compound	symmetry	system	experiment	theory	remark	result
SrPbTi2O6	P4/mmm	-	-	r2SCAN meta-GGA	-	volume 12.1 Å³ per atom
CrTiSiN	R3m	-1% biaxial strain in the (0001) plane	-	MACE-MPA-0 (machine-learned potential)	-	energy relative to the unstrained cell 1.646 meV/atom; mean in-plane stress, positive in tension -2.293 GPa
zinc telluride	-	-	shear modulus 23.5 GPa, Young's modulus 61.1 GPa, C11 72.2 GPa (cubic), C12 41 GPa (sphalerite, single crystal), C44 31.3 GPa (B3, single crystal, 295 K)	DFT (PBEsol)	-	shear modulus (Hill average) 24.30 GPa; Young's modulus (Hill average) 62.81 GPa; elastic constant C11 71.22 GPa; elastic constant C12 39.91 GPa; elastic constant C44 32.64 GPa
PbSi2Ge3	I-4m2	-	-	DFT (PBEsol)	-	volume 24.2 Å³ per atom
Sn3HfTi2O9	P4mm	on the lattice of Pb3HfTi2O9	-	DFT (PBE)	doubtful	computed smallest direct gap 2.021 eV
GeSi2C3	P3m1	-	-	rev-vdW-DF2	-	volume 11.6 Å³ per atom
Ga4Al3As7	Cm	Cm order with 43% unlike pairs	-	r2SCAN+rVV10	doubtful: it includes the strain energy of another functional's geometry	energy relative to the Cm order with 48% unlike pairs -0.252 meV/atom
PdNiGeSi	Pmn21	+1.6% (001) biaxial strain	-	CHGNet 0.3.0 (machine-learned potential)	-	volume 14.4 Å³ per atom
InGaSb2	Pmmn	at p = 8 GPa	-	DFT (PBEsol)	-	density 7.800 g/cm³; mean distance to the nearest neighbour 2.780 Å; shortest distance from In to its first shell of neighbours 2.817 Å; longest distance from In to its first shell of neighbours 2.999 Å; change in volume -23.82 %
BaSrNbZrO6	Pmmm	-	-	DFT (PBEsol)	without LO-TO splitting	highest zone-center phonon 742 cm⁻¹
nickel disilicide	I4/mcm	+0.8% (001) biaxial strain	unstrained NiSi2 (Fm-3m): volume 13.17 Å³/atom (diffraction)	r2SCAN meta-GGA	-	volume 12.3 Å³ per atom
wurtzite ZnSe	P63mc	+3% biaxial strain in the (0001) plane	unstrained ZnSe (P63mc): volume 22.39 Å³/atom (diffraction)	DFT (PBE)	-	volume 24.5 Å³ per atom